LaScAl2O6 [P4/mmm], sheared by +0.75% between the [100] and [001] axes / DFT (LDA) / harmonic average of the effective mass of holes over crystal directions: 0.743 m0
MoFeCo4Al2 [R-3m] / DFT-r2SCAN / E_f: -0.3 eV atom⁻¹
Pb2RuTaO6 [P4/mmm], +2% (110) biaxial strain, out-of-plane dimension fixed / DFT-r2SCAN / total magnetic moment per atom: 0.1 μB/atom
MnFe5Al4 [P4/mmm] / DFT-HSE06 / total magnetic moment per atom: 1.3 μB/atom
USb2 [P4/nmm], +0.5% [100] uniaxial strain / SevenNet-0 (machine-learned potential) / volume per atom: 27 Å³ per atom [experiment: unstrained USb2 (P4/nmm): volume = 26.59 Å³/atom (diffraction)]
Pb3SnS4 [C2/c] / DFT-PBEsol / volume per atom: 25 Å³ per atom
SrPbCuO2F2 [Cmcm] / DFT-r2SCAN / volume per atom: 15 Å³ per atom
BaSiSe3 [C2/m] / DFT-HSE06 / electron effective mass: 0.70 m0